DFT results

Sn4PSe3 (I4/mmm) by r²SCAN+rVV10 => C11 140 GPa, C12 31.3 GPa, C13 19.5 GPa, C33 127 GPa, C44 15.8 GPa, C66 16.8 GPa
tetragonal Cs2AgZnF6 (I4/mmm, no. 139) by r2SCAN meta-GGA => ΔHf -2.41 eV per atom
tetragonal CrMn2SnN (P4/mmm, no. 123) by r2SCAN meta-GGA => ε″ (interband, 0.5 eV) 52, ε″ (interband, 0.75 eV) 47, ε″ (interband, 1 eV) 36, ε″ (interband, 1.25 eV) 22, ε″ (interband, 1.5 eV) 26, ε″ (interband, 2 eV) 21
CaRhPdP2 (I-4m2) by r2SCAN meta-GGA => 450 nm reflectance 43 %, 550 nm reflectance 42 %, 633 nm reflectance 51 %, 650 nm reflectance 52 %
monoclinic Mg2NiGa2 (C2/m, no. 12) by r2SCAN meta-GGA => plasma energy 5.96 eV, rms electron group velocity at EF 8.31 ×10⁵ m/s, figure of merit ρ0λ 12.0 ×10⁻¹⁶ Ω m², smallest intraband plasma frequency 4.81 eV, ωp,max 6.87 eV, electrical resistivity times electron mean free path (ρ·λ) for transport along the best axis 9.40 ×10⁻¹⁶ Ω m²
hexagonal Zr5AgBi3 (P63/mcm, no. 193) by r2SCAN meta-GGA => DOS at the Fermi level (SOC included) 0.47 per eV per atom
tetragonal Zr8CuAl2 (P4/mmm, no. 123) by r2SCAN meta-GGA => electronic DOS at the Fermi energy 0.67 per eV per atom
AgSbTe (C2/m) by r²SCAN+rVV10 => B/G 2.19, longitudinal speed of sound 2.87 km/s, S-wave velocity VS 1.53 km/s, average sound speed v_avg 1.71 km/s, characteristic Debye temperature Θ 168 K, minimum lattice thermal conductivity κ_min 0.36 W/m-K
monoclinic Rb2Ge2Se5 (C2/c, no. 15) by r²SCAN+rVV10 => ΔHf -0.81 eV per atom
orthorhombic Eu3Mn2CmO8 (Amm2, no. 38) by r²SCAN+U => electron occupation of the 5d subshell per europium atom 1.0, occupied Eu 5d band center relative to the Fermi level -4.25 eV, electron occupation of the 4f subshell per europium atom 6.6, occupied Eu 4f band center relative to the Fermi level -0.41 eV, electron occupation of the 3d subshell per manganese atom 5.0, occupied Mn 3d band center relative to the Fermi level -4.46 eV
tetragonal Rb2HfI4Br2 (I4/mmm, no. 139) by r²SCAN+rVV10 shifted to the HSE06 gap => long-wavelength index of refraction 2.01, optical permittivity ε_opt 4.05, real part of the complex refractive index at 589 nm 2.12, long-wavelength Δn 0.054, 589 nm birefringence 0.078, Vd 12
trigonal SrMg2(PO4)2 (P-3, no. 147) by r2SCAN meta-GGA => average volume per atom 14.3 Å^3/atom
tetragonal LaMgFeAl2 (P4/mmm, no. 123) by r2SCAN meta-GGA => electronic DOS at the Fermi energy 0.31 per eV per atom
tetragonal Y4NiIn3 (P4/mmm, no. 123) by r2SCAN meta-GGA => ΔHf -0.54 eV per atom
Sc2P3N7 (P-421m) by r2SCAN meta-GGA => VB1–VB2 splitting 0.00 eV
orthorhombic Mn (Cmcm, no. 63) by r2SCAN meta-GGA => average volume per atom 15.0 Å^3/atom; vs lab value: Mn (I-43m): volume 12.20 Å³/atom (diffraction)
C40 NbSi2 by r2SCAN meta-GGA => bare intraband plasma frequency ħω_p 3.44 eV, minimum Drude plasma frequency over polarization directions 3.10 eV, energy of the lowest-lying plasmon 20.62 eV, solar-weighted absorptance of an optically thick sample 50 %, luminous transmittance of a 10 nm thick film 17 %, width of the hyperbolic region 0.00 eV; vs lab value: plasma energy 2.3 eV (optical)
rhombohedral Ba2Mg16Al (R3m, no. 160) by r2SCAN meta-GGA => electronic DOS at the Fermi energy 0.47 per eV per atom
tetragonal Li3TaO4 (I4/mmm, no. 139) by r2SCAN meta-GGA => electron density-of-states effective mass 1.3 m₀, conduction band effective density of states Nc at 300 K 3.8e+19 per cm³, energy distance from the lowest conduction band to the next 2.18 eV, hole effective mass mp* 1.9 m₀, hole density-of-states effective mass 6.2 m₀, effective density of states at the valence band edge at 300 K 3.8e+20 per cm³
triclinic K2MgSi4O10 (P-1, no. 2) by r2SCAN meta-GGA => VB1–VB2 splitting 0.05 eV
SrYNpO6 (P-31c) by r2SCAN meta-GGA => Np–O nearest-neighbor distance 2.01 Å, Y–O nearest-neighbor distance 2.26 Å, Sr–O nearest-neighbor distance 2.57 Å
orthorhombic SnGeO4 (Cmmm, no. 65) by r2SCAN meta-GGA => K0 229 GPa
monoclinic C14H10CdN12S2 (P21/c, no. 14) by r²SCAN+rVV10 => C46 2.2 GPa
MnZn5 (Amm2) by r2SCAN meta-GGA => average net Bader charge per Mn atom 0.38 e, average net Bader charge per Zn atom -0.08 e
tetragonal IrSn4 (I41/acd, no. 142) by r2SCAN meta-GGA (remark: metallic, and in good metals electrons carry most of the heat) => B/G 1.85, longitudinal speed of sound 3.86 km/s, S-wave velocity VS 2.16 km/s, average sound speed v_avg 2.41 km/s, characteristic Debye temperature Θ 251 K, minimum lattice thermal conductivity κ_min 0.56 W/m-K; vs lab value: Debye temperature 256 K (from the low-temperature specific heat, on a single crystal)
Rb3Ce2ScTe6 (C2/m) by r²SCAN+rVV10 shifted to the HSE06 gap => long-wavelength index of refraction 2.29, optical permittivity ε_opt 5.23, real part of the complex refractive index at 589 nm 2.43, long-wavelength Δn 0.136, 589 nm birefringence 0.184, direct absorption edge (α = 1 μm⁻¹) 2.63 eV
Au8Ge2Bi (C2/m) by r2SCAN meta-GGA => ε′(633 nm) -15, ε″(633 nm) 21
AgI4 (P1) by r²SCAN+rVV10 => ΔHf -0.09 eV per atom
hexagonal Sc2Fe3Rh (P63/mmc, no. 194) by r²SCAN with spin–orbit coupling => total spin magnetisation (μ₀M_spin) 0.82 T
HfPtZn (P-62m) by r2SCAN meta-GGA => mean Hf Bader volume 13.5 Å3, mean Pt Bader volume 23.8 Å3, mean Zn Bader volume 13.8 Å3
hexagonal Cu2Au3Zn3 (P-62m, no. 189) by r2SCAN meta-GGA => bare intraband plasma frequency ħω_p 7.00 eV, minimum Drude plasma frequency over polarization directions 6.46 eV, energy of the lowest-lying plasmon 11.19 eV, LSPR quality factor −ε′/ε″ (λ = 633 nm) 0.97, solar-weighted absorptance of an optically thick sample 25 %, luminous transmittance of a 10 nm thick film 33 %
Sc2Zn3Al (Fmmm) by r2SCAN meta-GGA => electron occupation of the 3d subshell per scandium atom 2.1, occupied Sc 3d band center relative to the Fermi level -1.63 eV, electron occupation of the 3d subshell per zinc atom 9.9, occupied Zn 3d band center relative to the Fermi level -7.37 eV, electron occupation of the 3p subshell per aluminum atom 3.2, occupied Al 3p band center relative to the Fermi level -2.54 eV